Computed values

rSCAN predicts that MgCdCr4Se8 in F-43m (spins ferromagnetic) has a largest spin moment on one atom of 3.124 μB. RPBE gives MnS2 in #58 (+3% equibiaxial strain in (001)) a largest spin moment on one atom of 1.476 μB. Measurements on unstrained MnS2 (pyrite, Pa-3) find an ordered moment of 5 μB (for Mn). PBE+D3(BJ) predicts that Mo3ReS5Se3 in P3m1 (+1.6% biaxial strain in the (0001) plane) has a largest spin moment on one atom of 0.393 μB, an energy relative to the unstrained cell of 5.458 meV/atom and a mean in-plane stress, positive in tension of 3.223 GPa. r2SCAN predicts that CsMnI3 in #194 (+2% equibiaxial strain in (0001)) has a largest spin moment on one atom of 4.465 μB, an energy relative to the unstrained cell of 2.785 meV/atom and a mean in-plane stress, positive in tension of 0.514 GPa. As measured, unstrained CsMnI3 (P63/mmc) has an ordered moment of 3.7 μB (powder, for Mn, neutron diffraction). PBEsol+U predicts that CrTaO4 in #65 (-1% equibiaxial strain in (001)) has a largest spin moment on one atom of 2.706 μB. RPBE gives a sheet of VTe2 a largest spin moment on one atom of 1.060 μB. r2SCAN predicts that a sheet of MnBr2 (+1.5% biaxial strain in its plane) has a largest spin moment on one atom of 4.538 μB, an energy relative to the unstrained cell of 2.695 meV/atom and a mean in-plane stress, positive in tension of 0.647 N/m. PBE+D2 gives CuFeC2O6 in #148 (-0.75% equibiaxial strain in (0001)) a largest spin moment on one atom of 3.687 μB. PBE0 gives Mn2P2O7 in P21/c (remark: not the ground state) a largest spin moment on one atom of 4.596 μB. r²SCAN+rVV10 gives ilmenite-type SnMnO3 in R-3 a largest spin moment on one atom of 4.512 μB. PBE+U gives MnZnTe3O8 in #5 a largest spin moment on one atom of 4.610 μB. HSE06 gives a nanosheet of FeBr2 (+3% equibiaxial in-plane strain) a largest spin moment on one atom of 3.631 μB. PBE gives CrN in #139 ((001) biaxial strain, ε_∥ = +2.4%, ε_⊥ = 0) a largest spin moment on one atom of 2.463 μB, an energy relative to the unstrained cell of 19.52 meV/atom and a mean in-plane stress, positive in tension of 14.18 GPa. Measurements on unstrained CrN (orthorhombic antiferromagnetic, Pnma) find an ordered moment of 2.36 μB (for Cr, neutron diffraction). PBE+U predicts that Cd6MnO8 in #225 has a largest spin moment on one atom of 3.230 μB. HSE06 gives Pb2CuTeO6 in I4/m a largest spin moment on one atom of 0.763 μB. PBE gives FeNbO4 in #65 (+2% equibiaxial strain in (001)) (remark: not the ground state) a largest spin moment on one atom of 3.924 μB.